1. Pt2Cu3 [P-3m1]: r2SCAN B_0 163 GPa
2. orthorhombic Ag3In [Pmm2, No. 25]: PET-MAD-S 1.6 (machine-learned potential) lowest optical phonon frequency at Γ (imaginary shown as negative) 66.99 1/cm
3. cubic AuIn2 [Fm-3m, No. 225], at 4 gigapascals: WC volume 22.6 Å^3/atom [experimental value: AuIn2 (Fm-3m) at ambient pressure: volume = 22.91 Å³/atom (diffraction)]
4. trigonal LaAl2As2 [P-3m1, No. 164]: PBE (remark: doubtful: it includes the strain energy of another functional's geometry) formation energy per atom -0.56 eV atom⁻¹